Calculated properties

At the PBE+D3(BJ) level, InSbTe3 (Cm, no. 8) (at 1 GPa) shows a DOS near EF (about ±0.2 eV) of 0.291 states/eV per atom.
At the PBEsol level, titanium (Fm-3m, no. 225) shows a DOS near EF (about ±0.2 eV) of 1.640 states/eV per atom and an average vF of 3.584 10⁵ m/s.
At the PET-OMat-S (machine-learned potential) level, tetragonal PTO (P4mm, no. 99) (remark: without LO-TO splitting) shows a highest optical phonon frequency at Γ of 754 1/cm. Measurements on PbTiO3 (P4mm) find a highest zone-centre phonon of 794 cm⁻¹ (tetragonal, single crystal, A1(LO3) mode, Raman).
According to PBE+D3(BJ), BiSbSe3 (Cm, no. 8) (at 6 GPa) has a lattice parameter a of 14.12 angstrom, a length of lattice vector b of 3.894 angstrom, a length of lattice vector c of 8.600 angstrom, a calculated density of 7.981 g/cc, a mean nearest-neighbour distance of 2.715 angstrom and a shortest bond length from Se to its first coordination sphere of 2.640 angstrom.
According to PET-MAD-S 1.6 (machine-learned potential), BaHfSb2S2 (P4mm, no. 99) has a lowest zone-center optical phonon frequency (negative if imaginary) of -112.2 1/cm.
According to LDA, tin diselenide (Ibam, no. 72) (+0.5% uniaxial strain along [100]) has a volume of 29.0 Å3/atom. As measured, unstrained SnSe2 (P-3m1) has a volume of 25.64 Å³/atom (diffraction).
At the PBEsol level, magnesium sulfide (P63mc, no. 186) (remark: without LO-TO splitting) shows a highest optical phonon frequency at Γ of 393 1/cm. Experiment gives MgS (Fm-3m) a highest zone-centre phonon of 240 cm⁻¹ (infrared spectroscopy).
According to rVV10, Pd2Ni2SiGe3 (Pm, no. 6) (remark: doubtful: it includes the strain energy of another functional's geometry) has a formation energy of -0.26 eV/atom.
At the AM05 level, sodium hydroxide (R3m, no. 160) (+2.25% shear strain between [0001] and [11-20]) (remark: doubtful) shows a hole effective mass mh* harmonically averaged over directions of 1.520 m_0.
According to HSE06@PBE, Sb2S3 (Pnma) has a calculated band-gap energy of 1.71 eV. In the lab, Sb2S3 (Pnma) shows a band gap of 1.7 eV (orthorhombic, 300 K).
According to MACE-MPA-0 (machine-learned potential), Al2TaNbO8 (I-4, no. 82) has a lowest zone-center optical phonon frequency (negative if imaginary) of 154.7 1/cm.
At the PBE level, Nd3Ni13C2 (P6/mmm, no. 191) shows a formation energy of -0.23 eV/atom.